Computed values

At the PET-MAD-S 1.6 (machine-learned potential) level, A15 Ta3Au in Pm-3n shows an average volume per atom of 17.7 A^3/atom. As measured, it has a volume of 17.78 Å³/atom (diffraction). According to PET-OMat-S (machine-learned potential), tetragonal Cu2AlBSe4 in I-4 has an average volume per atom of 19.7 A^3/atom. At the DFT-PBE level, triclinic HfSnSe3S in P1 shows an average volume per atom of 23.7 A^3/atom. At the PBE+D3(BJ) level, HfSSe in P3m1 shows an average volume per atom of 22.9 A^3/atom. According to EAM (force field), L10 AgAu in P4/mmm has an average volume per atom of 16.8 A^3/atom. At the DFT-r2SCAN level, Cs2MgCdBr6 in P-3m1 shows an average volume per atom of 34.2 A^3/atom. According to DFT-PBEsol, trigonal Cu2ZrP2 in P-3m1 has an average volume per atom of 15.0 A^3/atom. At the DFT-r2SCAN level, MgZnSe2 in P3m1 shows an average volume per atom of 24.5 A^3/atom. According to CHGNet 0.3.0+D3(BJ) (machine-learned potential), rhombohedral BiSbTe3 in R3m has an average volume per atom of 32.5 A^3/atom. At the DFT-PBEsol level, monoclinic ordered GeS0.2Te0.8 in Cm shows an average volume per atom of 24.7 A^3/atom. According to DFT-PBE, orthorhombic Bi2Se3 in Pnma has an average volume per atom of 30.7 A^3/atom. In experiments on it, the volume is 28.11 Å³/atom (diffraction). At the DFT-PBE level, Mg3SSeTe in P3m1 shows an average volume per atom of 27.9 A^3/atom.